Simulation summary

Sc$_{5}$Si$_{3}$ (P6$_{3}$/mcm)
functional: PET-MAD (a learned potential that was trained on r2SCAN), at its own relaxed structure and not DFT's
cell volume per atom: 20 Å^3/atom

La$_{3}$CuGeSe$_{7}$ (P6$_{3}$)
functional: r2SCAN+D4
computed minimum vertical gap between the valence and conduction bands: 1.59 eV
measured: band gap 2.0 eV (hexagonal, approximate value)

Tb$_{3}$Fe$_{5}$O$_{12}$ garnet
functional: PBE
remark: 4f moments left out
m$_{spin}$(Fe): 3.54 μB

LiNO3 (R-3c, #167)
functional: PET-MAD (a learned potential that was trained on r2SCAN), at its own relaxed structure and not DFT's
formation energy: -1.0 eV/atom
measured: formation enthalpy -482 kJ/mol (298 K)

Si (silicon)
functional: PBEsol, at 300 K with vibrations, on the crystal relaxed again in that
cell volume per atom: 20 Å^3/atom
measured: volume 20.02 Å³/atom (298 K, diffraction)

Ba$_{2}$V$_{2}$Te$_{2}$O$_{11}$ (P2$_{1}$/m)
functional: PBE0
cell volume per atom: 17 Å^3/atom
measured: volume 16.18 Å³/atom (293 K, diffraction)

RbAuI$_{3}$ (C2/m)
functional: PBE+D3
cell volume per atom: 40 Å^3/atom
measured: volume 40.85 Å³/atom (295 K, diffraction)

AlB2-type CrB2 (P6/mmm)
functional: PBE0
unit-cell edge length a: 2.982 Å
c lattice constant: 3.086 Å
measured: a = 2.972 Å (C32)